First-principles data

FeCoPt6Cu8 (P-1) was studied in DFT-r2SCAN, where its V/N equals 13.2 Å³ per atom. Within DFT-HSE06, CdLiBO3 (P-1, no. 2) is found to have a V/N of 11.1 Å³ per atom. Experiment gives it a volume of 10.99 Å³/atom (diffraction). Hf2O (hafnium oxide) (Pnnm, no. 58) was studied in SevenNet-l3i5 (machine-learned potential), where its V/N equals 15.4 Å³ per atom. Within DFT-PBEsol, Rb2SnBrCl5 (I4mm) is found to have a V/N of 29.5 Å³ per atom.